Calculated properties

formula	space group	functional	result	lab value
Cs<sub>3</sub>NiCl<sub>7</sub>	No. 127	r²SCAN+U+rVV10	hole effective mass in the ab plane 4.0 m_e; hole effective mass along [001] 3.5 m_e	-
Sr<sub>2</sub>Sb<sub>2</sub>O<sub>2</sub>S<sub>3</sub>	No. 12	r2SCAN meta-GGA	bulk modulus B 48 GPa	-
Ca4Al5	P63/mmc	r2SCAN meta-GGA	mean Bader basin volume V<sub>Bader</sub> of Ca 17.2 Å³; mean Bader basin volume V<sub>Bader</sub> of Al 31.7 Å³	-
Fe<sub>9</sub>ZnSi<sub>2</sub>	No. 139	r2SCAN meta-GGA	mean atomic volume 12 Å³/atom	-
Cu<sub>5</sub>GaP	No. 123	r2SCAN meta-GGA	real part ε<sub>1</sub> of the complex permittivity for 633 nm light -4.3; optical dielectric constant (imaginary part, 633 nm) 10	-
K<sub>3</sub>Sr<sub>2</sub>OsO<sub>6</sub>	No. 12	HSE06 hybrid DFT	calculated smallest direct band-gap energy E<sub>g</sub>,dir 2.97 eV	-
C15H14N2O3	C2/c	r²SCAN+rVV10	mean Bader basin volume V<sub>Bader</sub> of C 9.7 Å³; mean Bader basin volume V<sub>Bader</sub> of H 6.7 Å³; mean Bader basin volume V<sub>Bader</sub> of O 16.6 Å³; mean Bader basin volume V<sub>Bader</sub> of N 11.1 Å³	-
Co(VO)2(PO4)2·4H2O	P-1	r²SCAN+U	mean atomic volume 10 Å³/atom	V2CoP2H8O14 (I4/m): volume = 9.71 Å³/atom (293 K, diffraction)